Simulation summary

2H-zinc sulfide, wurtzite starting geometry by r²SCAN → atomic volume 19.6 Å³/atom; vs lab value: volume 19.81 Å³/atom (diffraction)
Ti$_4$FeRh (#123) by r²SCAN → atomic volume 14.7 Å³/atom
In6GaAlN8 (P3m1), -1.2% biaxial strain in the (0001) plane by PET-OMat-S (machine-learned potential) → atomic volume 14.5 Å³/atom
delafossite LaCuO2 (R-3m) by r²SCAN → atomic volume 18.1 Å³/atom; vs lab value: volume 18.10 Å³/atom (diffraction)
Cd$_3$Zn$_2$STe$_4$ (#8), at p = 1 GPa by PET-OMat-S (machine-learned potential) → atomic volume 30.5 Å³/atom
MgZrAg (#129) by GGA-PBEsol → atomic volume 19.9 Å³/atom
C$_{13}$H$_{11}$Br$_2$N$_2$Sb (#8), +0.8% biaxial strain parallel to (001) by GGA-PBEsol → atomic volume 13.3 Å³/atom; vs lab value: unstrained C13H11Br2N2Sb (Cm): volume 12.23 Å³/atom (120 K, diffraction)
CuIn$_8$ (#139), at p = 2 GPa by GGA-PBEsol → atomic volume 22.5 Å³/atom
In$_2$Pb$_5$ (#166) by PET-OMAD-S (machine-learned potential) → atomic volume 29.0 Å³/atom
MgTiAg4 (Cmmm) by SevenNet-0 (machine-learned potential) → atomic volume 18.0 Å³/atom
FrKGaAgCl$_6$ (#216) by TM → atomic volume 26.1 Å³/atom
Zr$_3$RuSi$_3$ (#12) by r²SCAN → atomic volume 17.2 Å³/atom
La$_2$Ni$_4$ZnGa$_3$ (#115), +1.2% axial strain in the [110] direction by r²SCAN → atomic volume 17.3 Å³/atom
La$_3$Li$_3$Bi$_4$ (#220) by GGA-PBEsol → atomic volume 25.6 Å³/atom
SnGe$_3$Se$_2$Te$_2$ (#160), -1.5% axial strain in the [1-100] direction by rev-vdW-DF2 → atomic volume 26.3 Å³/atom
Pb$_2$SnHg$_2$Te$_5$ (#160) by GGA-PBEsol → atomic volume 30.3 Å³/atom
VIrRhCo (#47), at p = 2 GPa by LDA → atomic volume 12.2 Å³/atom
TiIrCuIn (#216) by r²SCAN → atomic volume 15.5 Å³/atom
Fe$_2$CoAlC (#123) by HSE (remark: doubtful) → atomic volume 11.1 Å³/atom
Ta$_3$Ir$_2$PdGaAlIn (#6), -1.5% axial strain in the [001] direction by PET-OMat-S (machine-learned potential) → atomic volume 16.4 Å³/atom
3R-molybdenum diselenide by rVV10 → atomic volume 21.3 Å³/atom
Ge$_2$Bi$_2$Se$_5$ (#8) by r²SCAN → atomic volume 28.2 Å³/atom
Y$_6$RuO$_{12}$ (#148) by optPBE-vdW → atomic volume 13.7 Å³/atom
VRh (#65), -0.75% axial strain in the [010] direction by r²SCAN → atomic volume 13.4 Å³/atom; vs lab value: unstrained VRh (P4/mmm): volume 13.58 Å³/atom (diffraction)
NaAc$_2$RuSe$_6$ (#225) by GGA-PBEsol (remark: not the ground state) → atomic volume 24.5 Å³/atom
TiGeO$_4$ (#82), +1.5% biaxial strain parallel to (001) by GGA-PBEsol → atomic volume 21.6 Å³/atom
CaAgZnSi$_2$ (#22), F222 configuration by GGA-PBEsol → atomic volume 18.0 Å³/atom
ZrRhAs (P4/nmm) by HSE → atomic volume 19.7 Å³/atom
MgPbP$_2$ (#122), +2.4% axial strain in the [001] direction by GAM → atomic volume 27.1 Å³/atom
Ti10Zn8GaGe (I4/mmm) by HSE → atomic volume 15.4 Å³/atom
LuMn$_6$Se$_8$ (#225) by PET-OMat-S (machine-learned potential) (remark: not the ground state) → atomic volume 29.7 Å³/atom
PdGe$_3$P$_4$ (#121) by SevenNet-l3i5 (machine-learned potential) → atomic volume 20.8 Å³/atom